At the PET-OMat-S+D3(BJ) (machine-learned potential) level, monoclinic CdZnAs2S6 (C2) shows a bulk modulus of 31 GPa.
According to MACE-MPA-0 (machine-learned potential), tetragonal Mg2SnPBr3 (P4/mmm) has a bulk modulus of 35 GPa.
At the PBE level, tetragonal In4SbAs2P (P-42m) shows a bulk modulus of 48 GPa.
At the MACE-MPA-0 (machine-learned potential) level, monoclinic Ag2Al2Se3S (C2) shows a bulk modulus of 52 GPa.
At the SevenNet-0 (machine-learned potential) level, FeNi3ZnAl3 (P4mm) shows a bulk modulus of 174 GPa.
At the SevenNet-l3i5 (machine-learned potential) level, rhombohedral InAlO3 (R3c) shows a bulk modulus of 167 GPa.
According to PET-OMat-S (machine-learned potential), Sc4Al3N7 (R-3m) has a bulk modulus of 215 GPa.
According to PET-MAD-S 1.6 (machine-learned potential), orthorhombic In3AlP3Sb (Aem2) has a bulk modulus of 61 GPa.
At the MACE-MPA-0+D3(BJ) (machine-learned potential) level, Cs2Pt3S2Se2 (Fmm2) shows a bulk modulus of 24 GPa.
According to EAM (force field), NiCu2Al (F-43m) has a bulk modulus of 110 GPa.
According to PET-OMAD-S (machine-learned potential), orthorhombic W3Ti5Si6Ge2 (Pmm2) has a bulk modulus of 165 GPa.
According to MACE-MPA-0 (machine-learned potential), HfZrGeTiO8 (P2) has a bulk modulus of 168 GPa.
According to PBEsol, InVC2 (R3m) has a bulk modulus of 148 GPa.
At the PBEsol level, cubic ZrTi3Pd4Sn4 (P-43m) shows a bulk modulus of 133 GPa.
According to PBEsol, trigonal AuCuSn2 (P-3m1) has a bulk modulus of 93 GPa.
According to MACE-MPA-0 (machine-learned potential), HfZrN2 (P4/mmm) has a bulk modulus of 267 GPa.
According to PBE, trigonal LiAg2 (P-3m1) has a bulk modulus of 60 GPa.
According to PET-OMat-S (machine-learned potential), Fe2PtNi (P4/mmm) has a bulk modulus of 173 GPa.
At the PET-MAD-S 1.6 (machine-learned potential) level, hexagonal Ca3Ag3AsP2 (P-6) shows a bulk modulus of 67 GPa.
According to PET-MAD-S 1.6 (machine-learned potential), In3Ga2P5 (Imm2) has a bulk modulus of 69 GPa.
At the PET-OMat-S (machine-learned potential) level, Hf2MoWFe8 (P3m1) shows a bulk modulus of 139 GPa.
According to PET-OMAD-S (machine-learned potential), monoclinic Pb5S2Se3 (C2/m) has a bulk modulus of 49 GPa.
At the SevenNet-l3i5 (machine-learned potential) level, monoclinic Be2LaYO5 (Cc) shows a bulk modulus of 137 GPa.
According to GFN1-xTB (tight binding), monoclinic Al2Ga2PAs2Sb (Cm) has a bulk modulus of 64 GPa.
According to MACE-MPA-0 (machine-learned potential), orthorhombic Cs2SiAsP (Ima2) has a bulk modulus of 23 GPa.
At the SevenNet-l3i5 (machine-learned potential) level, Ge2HfSiN4O2 (P1) shows a bulk modulus of 79 GPa.
At the LDA level, rhombohedral LuGaAl2O6 (R3) shows a bulk modulus of 212 GPa.
At the PET-OMat-S (machine-learned potential) level, monoclinic Fe2Ni3 (C2/m) shows a bulk modulus of 158 GPa.
According to PET-OMat-S (machine-learned potential), Si3C2Ge (C2221) has a bulk modulus of 145 GPa.
According to PBE, cubic MnCoAlSi (F-43m) has a bulk modulus of 212 GPa.
Experimentally, InN (P63mc) has a bulk modulus of 125.5 GPa (powder, x-ray diffraction in a diamond-anvil cell). At the r2SCAN level, w-indium mononitride shows a bulk modulus of 140 GPa.
At the PBE level, Cd2SeS (P4/mmm) shows a bulk modulus of 66 GPa.